DFT results

- Ti3Sb [Pm-3n], -1.6% biaxial strain in the (001) plane: DFT (LDA) density of electronic states g(E) within roughly 0.2 eV on either side of the Fermi level 1.711 states/eV per atom
- rutile MoO2 [P4_2/mnm], under biaxial strain of -0.75% in the (110) plane: DFT (PBEsol) net magnetic moment μ 0.6 μB per atom
- YScTaNbO8 [P2], +2% uniaxial strain along [100]: DFT (r2SCAN) cell parameter a 5.085 Å, unit-cell parameter b 5.582 Å, unit-cell parameter c 5.150 Å, crystal density 6.098 g/cm³, average nearest-neighbor distance ⟨d_NN⟩ 1.963 Å, shortest center-to-vertex distance in the Y coordination polyhedron 2.210 Å
- orthorhombic GeS [Pnma]: PBEsol0 computed band-gap energy 2.4 eV [observed: band gap = 1.69 eV (orthorhombic layered, 80 K, optical absorption)]
- Ba3Sc2Bi4 [C2/m], (100) in-plane biaxial strain of +1.5%, no out-of-plane cell relaxation: GW (G₀W₀@PBE) computed smallest direct gap 1.160 eV
- ordered BaZn2Si1.5Ge0.5O7 [Pm]: DFT (r2SCAN) E_f -2.6 eV per atom
- Li7Mg5Ni4Ag2 [Cm]: DFT (r2SCAN) atomic volume 15 Å³/atom
- Cd4S2SeTe [P3m1]: MACE-MPA-0 (machine-learned potential) lowest zone-centre optic mode frequency (negative when imaginary) 26.89 cm⁻¹
- GaCoF6 [R-3], at 2.5 GPa: DFT (r2SCAN) net magnetic moment μ 0.5 μB per atom
- In3GaAl2N6 [Pm], Pm order with 38% unlike pairs: DFT (PBEsol) computed band-gap energy 0.8 eV
- LaCu4In [Cmmm]: DFT (r2SCAN) density of electronic states g(E) within roughly 0.2 eV on either side of the Fermi level 0.498 states/eV per atom
- MgBiF6 [C2/m]: r2SCAN+D3(BJ) crystal density 5.364 g/cm³, average nearest-neighbor distance ⟨d_NN⟩ 1.999 Å, cell parameter a 5.241 Å, unit-cell parameter b 8.133 Å, unit-cell parameter c 5.164 Å, angle β between the conventional lattice vectors a and c 102.4 °
- Ti2TaSn [P4_2/mmc], under biaxial strain of -1% in the (001) plane: HLE17 computed band-gap energy 0.0 eV
- Ni2Cu5 [R-3m]: optPBE-vdW net magnetic moment μ 0.1 μB per atom
- ordered Sc0.4In0.4Al0.2N [R3m]: AM05 (remark: doubtful: it includes the strain energy of another functional's geometry) E_f -0.9 eV per atom
- TiFeN [P4/nmm], ↑↓↑↓ spin order: DFT (PBEsol) average nearest-neighbor distance ⟨d_NN⟩ 1.976 Å
- ordered YIn0.5Al0.5N2 [C2/m]: revTPSS computed band-gap energy 1.5 eV
- rutile SnO2, under biaxial strain of -2.25% in the (100) plane: TASK effective mass of electrons 0.27 m_0 [observed: unstrained SnO2 (P42/mnm): electron mass = 0.3 m_e (density-of-states)]
- LaIrH6 [R-3m], keeping the LaCrH6 lattice: PET-OMat-S (machine-learned potential) B_0 58 GPa
- Y5ScIr3Pd3 [Imm2]: MACE-MPA-0 (machine-learned potential) lowest zone-centre optic mode frequency (negative when imaginary) 56.70 cm⁻¹
- WO3 [P4/nmm]: DFT (PBEsol) (remark: doubtful) effective mass of electrons 0.24 m_0 [observed: WO3 (P21/c): electron mass = 0.9 m_e (298 K, approximate value)]
- C5H10N2O7P2 [P-1], under 6 GPa pressure: HSE06+D3 cell parameter a 7.838 Å, unit-cell parameter b 7.830 Å, unit-cell parameter c 8.119 Å, crystal density 2.262 g/cm³, average nearest-neighbor distance ⟨d_NN⟩ 1.151 Å, shortest center-to-vertex distance in the C coordination polyhedron 1.072 Å [observed: C5H10N2O7P2 (P-1): a = 8.422, b = 8.604, c = 8.182 Å (298 K, powder X-ray diffraction, on the paper's own axes)]
- Cs2FeF5 [P4/mmm]: PBEsol+DMFT largest long-lived d-shell local moment in the paramagnetic state 4.801 Bohr magnetons, largest instantaneous d-electron local moment 4.820 Bohr magnetons
- FePt4PdAs [P4/mmm]: SevenNet-0 (machine-learned potential) E_f -0.2 eV per atom